formula & space group & method & calculated band gap [eV] & experiment \\
\hline
SrZn$_5$Ga$_7$ & Imm2 & r2SCAN & 0.00 & - \\
Sr$_2$AlO$_3$Cl & P4/nmm & HSE06 & 5.40 & - \\
Na$_2$ZrSi$_4$O$_{11}$ & C2/c & HSE06 & 6.42 & - \\
LiTi(CO3)(PO4) & P21 & HSE06 & 4.72 & - \\
CsNa$_2$BO$_3$ & Pmmn & GW (G₀W₀@r2SCAN) & 6.64 & - \\
X2-Lu2SiO5 & C2/c & HSE06 & 6.25 & optical gap 6.6 eV (8 K) \\
K2Cd2Si2O7 & P-31m & HSE06 & 4.40 & - \\
Bi$_2$FeF$_{11}$ & Ibam & r2SCAN+U & 0.00 & - \\